{"formula": "Li7O2Br3", "sg": "I4/mmm", "xc": "PBE", "V/N [Å³/atom]": 17, "experiment": "volume = 14.66 Å³/atom (diffraction)"}
{"formula": "fluorite-type Sn2Pt", "xc": "PBE", "V/N [Å³/atom]": 23, "experiment": "volume = 22.25 Å³/atom (diffraction)"}